- B2 cobalt monoaluminide, pressure: 6 GPa: CHGNet 0.3.0 (machine-learned potential) volume per atom 11.2 Å3/atom
- SnGe3SSe3 [Pm, monoclinic], pressure: 4 GPa: rev-vdW-DF2 volume per atom 21.6 Å3/atom
- InBN2 [R3, rhombohedral]: PBE+D3(BJ) volume per atom 12.4 Å3/atom
- altaite (lead monotelluride): r²SCAN volume per atom 34.9 Å3/atom; vs experiment: volume 33.90 Å³/atom (diffraction)
- Sn2Ge5Si [P3m1]: PET-OMat-S (machine-learned potential) volume per atom 26.5 Å3/atom
- WMoN2 [P-3m1, trigonal], +1.2% biaxial strain parallel to (0001): PBEsol volume per atom 10.0 Å3/atom
- Mn2Ni4ZnGe [C2/m, monoclinic], under uniaxial strain of +1.2% in the [001] direction: PBEsol volume per atom 11.6 Å3/atom
- HfTiSi2 [Pmc21, orthorhombic], under uniaxial strain of -2.4% in the [100] direction: CHGNet 0.3.0 (machine-learned potential) volume per atom 16.1 Å3/atom
- Mg2CdZn3O6 [P3m1], -1% biaxial strain in the (11-20) plane: PBE volume per atom 10.4 Å3/atom
- CdZn3Te4 [Pm, monoclinic]: SevenNet-0 (machine-learned potential) volume per atom 31.2 Å3/atom
- RbMn3NbO9 [Pmn21, orthorhombic]: PBE+U volume per atom 12.9 Å3/atom
- TiCoSi [P-62m], -3% uniaxial strain along [1-100]: MACE-MPA-0 (machine-learned potential) volume per atom 12.8 Å3/atom
- MgLu2C2 [P-3m1, trigonal]: PBE volume per atom 15.3 Å3/atom
- HgCdSeTe [Pmm2]: r²SCAN volume per atom 32.3 Å3/atom
- Al2PAs [P3m1, trigonal]: PET-OMAD-S (machine-learned potential) volume per atom 21.6 Å3/atom
- Ca2OTe [R-3m, rhombohedral]: SevenNet-0 (machine-learned potential) volume per atom 22.9 Å3/atom
- Mo2Co [Fm-3m], at 16 GPa: AM05 volume per atom 14.2 Å3/atom
- AuAlTe2 [P3m1, trigonal], -3.6% biaxial strain parallel to (0001): optB88-vdW volume per atom 31.4 Å3/atom
- NbMo3Se8 [Pmm2, orthorhombic], under uniaxial strain of +1.5% in the [001] direction: r²SCAN+D3(BJ) volume per atom 20.9 Å3/atom
- rhombohedral bismuth iron oxide [R3c, rhombohedral], +0.75% biaxial strain parallel to (0001): PBEsol volume per atom 12.2 Å3/atom; vs experiment: unstrained BiFeO3 (R3c): volume 12.40 Å³/atom (10 K, diffraction)
- Ge3Si [P3m1, trigonal]: PW91 volume per atom 22.9 Å3/atom
- Zn2SeTe [R3m, rhombohedral]: r²SCAN volume per atom 25.6 Å3/atom
- Cr2PCl [P4mm, tetragonal]: rev-vdW-DF2 volume per atom 16.8 Å3/atom
- silver subfluoride (Ag2F): PBE volume per atom 15.5 Å3/atom; vs experiment: volume 14.56 Å³/atom (diffraction)
- Fe3Rh3AsP2 [Pm, monoclinic], under uniaxial strain of +0.75% in the [010] direction: MACE-MPA-0 (machine-learned potential) volume per atom 13.1 Å3/atom
- Ga3PAs2 [Imm2, orthorhombic], under uniaxial strain of -0.75% in the [001] direction: GFN1-xTB (tight binding) volume per atom 23.4 Å3/atom
- Ga2AlAs3 [Cm, monoclinic], Cm-type order, 44% pairs of dissimilar atoms: SevenNet-0 (machine-learned potential) volume per atom 23.7 Å3/atom
- C15 NbCr2 [Fd-3m, cubic]: PBEsol volume per atom 13.5 Å3/atom; vs experiment: volume 14.13 Å³/atom (diffraction)
- LiAgTa2O6 [R3, rhombohedral], -1% biaxial strain parallel to (0001): PBEsol volume per atom 11.3 Å3/atom
- Gd2Co2NiSi5 [C2/c]: PBE+U volume per atom 15.2 Å3/atom
- K2Hg2AsSb [P-6m2]: PBEsol volume per atom 31.8 Å3/atom
- cobalt monogermanide (CoGe) [Pm-3m, cubic]: PBEsol volume per atom 12.0 Å3/atom